Calculated properties

| Formula | Space group | System | Theory | V/N [Å³/atom] | measured |
|---|---|---|---|---|---|
| ordered Ag2Te0.5Se0.5 | P4mm | - | optB88-vdW | 26.1 | - |
| FrK3Br4 | Cmmm | - | r2SCAN meta-GGA | 40.2 | - |
| GaB3As3Bi | P3m1 | - | DFT-LDA | 16.9 | - |
| GeSi3C3Sn | Pm | - | r2SCAN meta-GGA | 14.0 | - |
| half-Heusler ScRhTe | - | (001) biaxial strain, ε = +2.25% | rev-vdW-DF2 | 21.6 | - |
| Cu3AlS4 | I-42m | +1.5% strain applied along the [001] axis | HSE06 hybrid DFT | 18.2 | - |
| LaCuO2 | P63/mmc | (0001) biaxial strain, ε = +1% | TM | 18.2 | unstrained LaCuO2 (R-3m): volume = 18.10 Å³/atom (diffraction) |
| rock salt tantalum carbide | - | -1.5% strain applied along the [111] axis | DFT-LDA | 10.7 | unstrained TaC (Fm-3m): volume = 11.04 Å³/atom (diffraction) |